First-principles data

Li4 S1 Se1 in R3̄m, P_S, 1 of 4 replaced by DFT (PBE) → total spin moment per cell 1 Bohr magnetons, largest local spin magnetic moment μ_spin 0.280 Bohr magnetons
Si1 Ta2 in I4/mcm by DFT (PBE) → electronic DOS in a window of about ±0.4 eV centered on the Fermi energy 0.580 states/eV per atom
Ge1 O8 Si1 Sn2 in P1 by PBE+D3 → effective mass of electrons 0.58 m0
chalcopyrite CuInSe₂ in I4̄2d, Si_In, 25% Si-doped by r2SCAN meta-GGA → a-axis length 5.772 Å, unit-cell parameter c 11.55 Å, average bond length at the dopant site (4 nearest neighbors) 2.480 Å, relative change in volume per atom -2.130 %
Cd4 Mn1 S5 in Cm, neutral V_Cd (site 1 of 4), 30-atom cell, chemical potentials of the pure elements by DFT (PBEsol) → E_form 2.73 eV
diamond cubic Si in Fd-3m, P substituting for Si, 1.85% P by r2SCAN meta-GGA → calculated widest gap in the density of states around EF 0.697 eV, calculated HOMO-LUMO gap 0.000 eV [experimental value: undoped Si (diamond, Fd-3m): band gap = 1.17 eV]
KSrCO3F in P-6m2 by HSE06@PBE → calculated widest gap in the density of states around EF 6.002 eV, calculated HOMO-LUMO gap 6.002 eV [experimental value: optical gap = 6.36 eV (single crystal, UV transmission cut-off wavelength)]
Fe1 Ni2 Pt1(110) surface in Pmmm, t_film = 4.1 Å by DFT-LDA → surface energy per unit area 2.23 J/m2
Mg2 S5 Zn3(112̄0) surface in R3m, t_film = 5.8 Å by DFT (PBEsol) → average nearest-neighbor distance ⟨dNN⟩ 2.302 Å, extent of the slab's atomic coordinates along the surface normal 4.237 Å, smallest interatomic separation 2.231 Å
B1 N1 in P6̄m2, neutral V_N (site 2 of 2), B-rich case, periodic cell with 36 atoms by SevenNet-l3i5 (machine-learned potential) (remark: doubtful: it includes the strain energy of another functional's geometry) → E_form 4.09 eV
Ge5S2Te3 in Cm, (010) surface, 8.0 Å film by HSE06@PBE → E_vac − E_VBM 4.98 eV
Ga1 In1 N4 Sc2 in P3m1 by revTPSS → calculated widest gap in the density of states around EF 1.287 eV, calculated HOMO-LUMO gap 1.287 eV
Mo1 Ta1 W1(010) surface in Fmm2, t_film = 4.6 Å by DFT (PBE) → average nearest-neighbor distance ⟨dNN⟩ 2.618 Å, extent of the slab's atomic coordinates along the surface normal 2.344 Å, smallest interatomic separation 2.549 Å
Mg1 O2 Zn1(112̄0) surface in R3m, t_film = 6.5 Å by DFT-LDA → EA 4.07 eV
Bi2Sb2SeSTe4, neutral Te vacancy (site 2 of 4) in a sheet, 20-atom cell by RPBE+D3 → calculated HOMO-LUMO gap 0.000 eV
O4 Si1 Sn1 in I4₁/amd, neutral V_Sn, 36-atom cell, chemical potentials of the pure elements by SevenNet-0 (machine-learned potential) → E_form 11.04 eV